We ran DFT-r2SCAN on arsenopyrite-type RhP2 [P21/c] and found that its net spin moment is 0.00 μ_B/atom.

We ran DFT-r2SCAN on Al6Ge5 [R-3c, rhombohedral] and found that its net spin moment is 0.00 μ_B/atom.

We ran DFT-r2SCAN on Ni3PtZn4 [Pmmm] and found that its formation energy is -0.34 eV per atom.

When MgAl2Si2 [P-3m1, trigonal] is calculated with time-dependent r2SCAN, the TDDFT principal electron energy-loss peak position is 15.3 eV.

When Bi2GaI4 [P-421m] is calculated with r2SCAN+rVV10, the formation energy is -0.23 eV per atom.

When a (001)-oriented KIn2PTe2 surface [P-4m2, tetragonal] is calculated with r2SCAN+rVV10, the specific surface energy is 0.35 J/m².

We ran DFT-r2SCAN on rutile-type SiO2 (temperature: 300) and found that its phonon thermal conductivity along the c axis at 300 K from r2SCAN Boltzmann transport calculations is 119.31 W m⁻¹ K⁻¹. When it is measured, the thermal conductivity is 80 W/(m K) (single crystal, 295 K, time-domain thermoreflectance).

When SrCo2(AsO4)2 [P-1, triclinic] is calculated with r2SCAN+U, the elastic shear modulus is 36 GPa and the Young's modulus (Y) is 92 GPa.

We ran DFT-HSE06 on AlBPN [R3m, rhombohedral] and found that its calculated bandgap is 1.54 eV.

When InS [Pnnm] is calculated with DFT-HSE06, the N_v*K* for holes (HSE06) is 2.3, the smallest principal hole effective mass (HSE06) is 0.36 m₀, the largest eigenvalue of the HSE06 hole effective mass tensor is 1.18 m₀, the minimum vertical separation between the two highest valence bands near the VBM (HSE06) is 0.51 eV, the assured p-type complexity factor at the HSE06 level is 2.3 and the assured hole density-of-states effective mass (HSE06) is 1.00 m₀.

When ZnGa2GeN4 [I-42m] (temperature: 300) is calculated with DFT-HSE06, the lattice part of the thermal conductivity parallel to c at 300 K (Boltzmann transport theory, HSE06 hybrid DFT) is 89.98 W m⁻¹ K⁻¹.

When the (111) surface of TaMn [Pm-3m] (no spin) is calculated with DFT-PBEsol, the specific surface energy is 3.67 J/m².